{"compound": "Ta2O5", "space_group": "Pmmn", "system": "+2% strain applied along the [001] axis", "method": "SCAN+rVV10", "calculated bandgap [eV]": 3.02, "observed": "unstrained Ta2O5 (phase not stated): band gap 4.0 eV (approximate)"}
{"compound": "YIr2Al3", "space_group": "P6/mmm", "method": "LDA (VWN)", "calculated bandgap [eV]": 0.00}
{"compound": "SrYZn2Si2", "space_group": "P-3m1", "method": "HSE12s", "calculated bandgap [eV]": 0.00}
{"compound": "Al2PSb", "space_group": "Pmc21", "method": "r²SCAN+D3(BJ)", "calculated bandgap [eV]": 1.21}
{"compound": "BSbO4", "space_group": "F-43m", "method": "WC", "calculated bandgap [eV]": 1.52}
{"compound": "HfPtSe2Te2", "space_group": "Cm", "method": "HSE06+D3(BJ)", "calculated bandgap [eV]": 0.00}
{"compound": "half-Heusler YNiBi", "space_group": "F-43m", "method": "WC", "calculated bandgap [eV]": 0.21}
{"compound": "CaScNi2Al4", "space_group": "Amm2", "method": "r2SCAN", "calculated bandgap [eV]": 0.00}
{"compound": "Pt3Ag", "space_group": "C2/m", "method": "LDA (VWN)", "calculated bandgap [eV]": 0.00}
{"compound": "CsRbY2O4", "space_group": "P-6m2", "system": "in the unit cell of CsRbLa2O4", "method": "HISS", "calculated bandgap [eV]": 4.97}
{"compound": "BaSrMg4In2Ga2", "space_group": "Amm2", "method": "HSE06", "calculated bandgap [eV]": 0.00}
{"compound": "Sr2PdPtAg2Ge4", "space_group": "C222", "method": "PBEsol", "calculated bandgap [eV]": 0.00}
{"compound": "Cs2NaInI4", "space_group": "P2/m", "system": "(001) biaxial strain, ε = +1%", "method": "rVV10", "calculated bandgap [eV]": 2.55}
{"compound": "chalcopyrite ZnSiAs2", "system": "6 GPa", "method": "evGW0@PBEsol", "calculated bandgap [eV]": 1.33, "observed": "ZnSiAs2 (I-42d) at ambient pressure: band gap 1.7 eV"}
{"compound": "CsNbCl6", "space_group": "R-3", "system": "at 8 GPa", "method": "HSE06", "calculated bandgap [eV]": 3.08}
{"compound": "ZrPdCu4", "space_group": "F-43m", "method": "HSE06", "calculated bandgap [eV]": 0.00}
{"compound": "half-Heusler ScAuSn", "space_group": "F-43m", "system": "1.5 GPa", "method": "GW (G₀W₀@PBE)", "calculated bandgap [eV]": 0.17}
{"compound": "SnSi3", "space_group": "P-4m2", "system": "+3% [100] uniaxial strain, lateral dimensions fixed", "method": "revM11", "calculated bandgap [eV]": 4.42}
{"compound": "NiPdSi4", "space_group": "P4/mmm", "method": "HSEsol", "calculated bandgap [eV]": 0.00}
{"compound": "scheelite GdVO4", "method": "HSEsol", "calculated bandgap [eV]": 4.53}
{"compound": "Bi2S3", "space_group": "R-3c", "system": "+1.6% strain applied along the [0001] axis", "method": "SOGGA", "calculated bandgap [eV]": 0.87, "observed": "unstrained Bi2S3 (orthorhombic, Pnma): band gap 1.3 eV"}
{"compound": "Cu5NiSn3Sb3", "space_group": "R3", "method": "PBEsol", "calculated bandgap [eV]": 0.00}
{"compound": "LiCa2NSe", "space_group": "P4/mmm", "method": "HSE06", "calculated bandgap [eV]": 1.87}
{"compound": "NaMgP", "space_group": "R-3m", "method": "r²SCANh", "calculated bandgap [eV]": 2.53}